First-principles data

tin(II) telluride (SnTe), isolated sheet, -0.75% uniaxial strain in its plane, at right angles to a shortest lattice vector
functional: HSE06@PBE
remark: doubtful: the k-points may have missed a band edge, or a crossing of bands
calculated bandgap energy: 0.79 eV

SnSi3Ge4 (#160), -1.5% biaxial strain in the (0001) plane
functional: PBE
calculated bandgap energy: 0.00 eV

K3TaNb2O9 (Cm), -1% biaxial strain in the (100) plane
functional: HSE06@PBE
calculated bandgap energy: 3.83 eV

Cu3Cd3P4 (#215)
functional: PBE
calculated bandgap energy: 0.00 eV

IrPtAl2 (#123), on the lattice of CoPtAl2
functional: RPBE
calculated bandgap energy: 0.00 eV

Zn2AsBr (#156), +3% biaxial strain in the (11-20) plane, other dimensions held
functional: RPBE
calculated bandgap energy: 0.00 eV

TiO2 (P6222), -4.5% biaxial strain in the (11-20) plane, other dimensions held
functional: HSE06
calculated bandgap energy: 5.43 eV
experiment: unstrained TiO2 (phase not stated): band gap = 2.9 eV

KI (Pm-3m)
functional: HSE06@PBE
calculated bandgap energy: 4.20 eV
experiment: KI (Fm-3m): optical gap = 5.8 eV (lowest absorption peak)